CuTa2O6 (copper(II) tantalate) (Immm, #71), Al_Cu defect (site 2 of 2), 1/4 substitution / hybrid DFT (HSE06) (remark: doubtful) / calculated maximum gap around the Fermi energy: 1.022 eV; vs experiment: undoped CuTa2O6 (phase not stated): band gap = 2.4 eV (approximate)
ordered Mg0.5Cd0.25Hg0.25Te (I-4, #82), Bi_Te defect, 1/16 substitution / DFT-PBEsol / substitutional energy: 1.97 eV
Zn6S3Se2Te (Cm) / DD-PBE0 / calculated maximum gap around the Fermi energy: 2.109 eV / calculated HOMO-LUMO gap: 2.109 eV
FeIr2Rh (Pmm2) / hybrid DFT (HSE06) (remark: not the ground state; doubtful: it includes the strain energy of another functional's geometry) / formation energy: -0.12 eV per atom
VCuAg2Te4 (P-42m, #111), Co_Cu defect, 1/4 substitution / DFT (r2SCAN) / net μ_spin per cell: 2 Bohr magnetons / maximum site-projected spin moment: 2.006 Bohr magnetons
Ca3VN3 (Cmcm), (001) surface, 5.0 Å film / hybrid DFT (HSE06) / E_vac − E_VBM: 3.27 eV
InFe7N2 (Fm-3m, #225), O_N defect, 1/8 substitution / DFT (r2SCAN) / substitutional energy: -0.60 eV
Ba3As (R-3m) / DFT (r2SCAN) / volume: 58.6 Å^3/atom
HfTi2Zn3 (P4/mmm), neutral Zn-on-Ti antisite, 24-atom cell, from the pure elements / WC (remark: doubtful: it includes the strain energy of another functional's geometry) / E_f: 0.48 eV
Ti2PBi (P63/mmc, #194), neutral H_i defect, pure-element reservoirs, 32-atom supercell / hybrid DFT (HSE06) (remark: doubtful: it includes the strain energy of another functional's geometry) / E_f: 0.82 eV
Pt3Co (I4/mmm, #139) / r²SCAN+rVV10 / magnetization M: 0.77 μ_B/atom; vs experiment: Co0.25Pt0.75 (Pm-3m): saturation moment per atom = 0.61 μB
Cs2UO2Cl4 (cesium uranyl chloride) (C2/m, #12), neutral V_Cs defect, pure-element reservoirs, 36-atom supercell / hybrid DFT (HSE06) (remark: doubtful: it includes the strain energy of another functional's geometry) / E_f: 6.25 eV